Simulation summary

| compound | space group | theory | average volume per atom [Å³/atom] | measured |
|---|---|---|---|---|
| MnNi₃N | Pm3̄m | r²SCAN | 10.6 | - |
| tetragonal PbTiO3 | P4mm | r²SCAN | 13.2 | volume = 12.63 Å³/atom (diffraction) |
| TiO2 | Pbcn | HSE | 10.2 | TiO2 (P42/mnm): volume = 10.39 Å³/atom (300 K, diffraction) |
| K₂MgSn | P2₁/m | r²SCAN | 37.1 | - |
| BiMg3Al5Te9 | P1 | r²SCAN+rVV10 | 32.2 | - |
| Al₁₂C₅S₈ | I4̄ | r²SCAN+rVV10 | 16.1 | - |
| YBi₂ScO₈ | C2 | r²SCAN+rVV10 | 12.4 | - |
| RhZn₆GaSb₈ | P1 | r²SCAN+rVV10 | 23.8 | - |
| GdY17Ga6O36 | Cm | r²SCAN | 13.3 | - |
| Pd₃Cu₂ | I4/mmm | r²SCAN | 13.6 | - |
| HgCd35Te24Se12 | P-4m2 | r²SCAN+rVV10 | 32.2 | - |
| NaGaTe₂ | I4̄2d | r²SCAN+rVV10 | 32.9 | - |